First-principles data

Calculations on beryllium silicon nitride [No. 33] with DFT-r2SCAN yield a rigidity modulus of 174 GPa and a Young's modulus of 417 GPa.
Calculations on the (001) surface of Sr2PtO4 [Pbca] with DFT-r2SCAN yield a valence band maximum below the vacuum level of 2.9 eV.
Experiment gives Zr3N4 (I-43d) a volume of 10.94 Å³/atom (diffraction). Calculations on zirconium(IV) nitride [No. 11] with DFT-r2SCAN yield an atomic volume of 13 A^3/atom.
In the lab, Zn3V2O8 (Cmce) shows a band gap of 2.96 eV (powder, UV-vis absorption edge with integrating sphere). With evGW0 from r2SCAN, we obtain for alpha-zinc orthovanadate an evGW0 direct band gap of 5.33 eV.
Calculations on NaLiZn2As2 [I-42d] with G0W0 from r2SCAN (with r2SCAN's spin-orbit coupling added) yield a calculated G0W0+SOC direct band gap of 1.04 eV and a calculated E_g,dir − E_g (G0W0+SOC) of 0.00 eV.
With r2SCAN+rVV10, we obtain for Al2BiAs [I-42d] a total magnetic moment per atom of 0.0 μB/atom.
With DFT-r2SCAN, we obtain for a (310) slab of Ag2AlZr2 [No. 127] a γ_surf of 1.5 J m⁻².
With DFT-HSE06, we obtain for RaMg2As2 [P-3m1] a calculated band gap E_g of 1.7 eV.